1. chalcopyrite copper indium sulfide: PBE formation energy per atom -0.49 eV/atom [lab value: formation enthalpy -221.7 kJ/mol]
2. inverse spinel ferroferric oxide: vdW-DF-cx net magnetization 0.57 μB/atom [lab value: saturation moment per atom 0.6 μB (0 K)]
3. tetragonal cerium ruthenium silicide (CeRu2Si2) (space group I4/mmm): BEEF-vdW a 4.211 Å, lattice parameter c 9.712 Å [lab value: a = 4.197, c = 9.797 Å (body-centred tetragonal ThCr2Si2 type, diffraction)]
4. PbBrF (space group P4/nmm): PBE0, Reuss's bound, as under hydrostatic pressure B_0 17 GPa
5. NaMgF3 (space group Pnma): HSE06 elastic modulus C33 126 GPa, elastic modulus C44 41.4 GPa, elastic modulus C66 45.8 GPa
6. spinel ZnCr2S4 (space group Fd-3m): vdW-DF3-opt2 Cr spin magnetic moment m_s 2.58 μ_B
7. 1T-ZrSe2 (space group P-3m1), on the r2SCAN+rVV10 structure: G0W0@PBE calculated band gap 1.17 eV [lab value: band gap 1.18 eV]
8. CrB-type PrNi: vdW-DF-cx a 3.803 Å, b lattice parameter 10.513 Å, lattice parameter c 4.281 Å [lab value: a = 3.831, b = 10.543, c = 4.369 Å (diffraction, on the paper's own axes)]
9. γ-indium monoselenide (space group R3m), structure from r2SCAN with the rVV10 vdW correction: RPA cohesive energy per atom 3.04 eV/atom
10. CaZn2 (space group Imma): revPBE formation energy per atom -0.29 eV/atom [lab value: formation enthalpy -22.5 kcal/mol, or -0.325 eV/atom (298 K)]
11. NaCl-type samarium monosulfide, 4f electrons treated as valence: revPBE speed of sound for longitudinal waves 4.08 km s⁻¹, transverse sound velocity 2.52 km s⁻¹, θ_Debye 278 K [lab value: longitudinal speed of sound 4.171 km/s (NaCl type, polycrystal), transverse speed of sound 2533 m/s, or 2.533 km/s (NaCl type, polycrystal), Debye temperature 155 K (NaCl type, 298 K, diffraction, X-ray Debye-Waller factors)]
12. rock-salt sodium bromide: HSE06 calculated lowest direct bandgap 5.30 eV [lab value: band gap 7.5 eV (NaCl structure, approximate value)]